Simulation summary

We ran DD-r2SCANH on geikielite (TiMgO3) (R-3, rhombohedral) and found that its calculated band-gap energy is 6.19 eV. Experimentally, TiMgO3 (R-3) has a band gap of 3.7 eV (geikielite).
When Sr2H2Te (P-3m1, trigonal) is calculated with HSE, the magnetic moment per atom is 0.00 Bohr magnetons per atom.
We ran LDA on a neutral Pd vacancy in Heusler AlPd2Sc and found that its change in total cell magnetization due to one vacancy is 0.00 μB.
We ran r2SCAN+rVV10 on the (101) surface of NbSeOF7 (Pnma) and found that its surface energy per unit area is 0.16 J/m².
When MnP-type NiGe is calculated with r²SCAN, the volume per atom is 13.3 Å³ per atom. As measured, NiGe (Pnma) has a volume of 13.40 Å³/atom (diffraction).
When CsBe4B3O9 (Pnma, orthorhombic) is calculated with derived from the study of a defect (r2SCAN, against HSE06's band edges), and from the study of self-trapping (r2SCAN, with the carrier's self-interaction removed), the energy to replace an electron hole with H⁺ is -0.76 eV.
When Ni3Dy4Ge (Pmm2, orthorhombic) is calculated with r²SCAN (remark: 4f moments left out), the magnetic moment per atom is 0.00 Bohr magnetons per atom.
When Sc2AsSe (P63/mmc) is calculated with GGA-PBEsol, the volume per atom is 19.9 Å³ per atom.
When ordered ZnSe0.25S0.75 (R3m, rhombohedral) is calculated with the study of doping limits (r2SCAN+rVV10, against HSE06's band edges), the n-type dopability limit below the conduction-band minimum (CBM) is 0.17 eV and the p-type doping limit above the VBM is -0.59 eV.
When Ga2Co3Gd (P6/mmm, hexagonal) is calculated with r²SCAN, the volume per atom is 14.9 Å³ per atom.
When the (011) surface of SrMg15Te8S8 (C2) is calculated with r²SCAN, the surface energy per unit area is 0.47 J/m².
We ran HSE on ordered Ga1.5Al0.5O3 (Cm, monoclinic) and found that its calculated minimum direct energy gap is 4.65 eV, its calculated E_g (with SOC) is 4.61 eV, its mass density is 5.41 g/cm³ and its energy relative to the most stable decomposition products is 5 meV/atom. Experimentally, Ga1.5Al0.5O3 (alloy, monoclinic beta, C2/m) has a band gap of 5.15 eV (film, XPS energy loss onset).
We ran r2SCAN+rVV10 on VF3 (R-3c) and found that its E_f is -3.31 eV/atom. Experimentally, it has a formation enthalpy of -1263 kJ/mol (quoted experimental enthalpy).
We ran r2SCAN0 on CaO2 (C2/c, monoclinic) and found that its E_f is -2.13 eV/atom. As measured, CaO2 (I4/mmm) has a formation enthalpy of -157.5 kcal/mol.
We ran r2SCAN, with faces that a learned potential relaxed and DFT didn't on Ti3Al7 (C2/m) and found that its energy of formation of a 5 nm nanocrystal based on surface slabs optimised with an ML potential instead of DFT is -0.230 eV/atom.
We ran DD-RSH-CAM with spin-orbit coupling on SrTiN2 (P4/nmm) and found that its offset of the lowest direct gap above the band gap calculated with DD-RSH-CAM is 0.02 eV.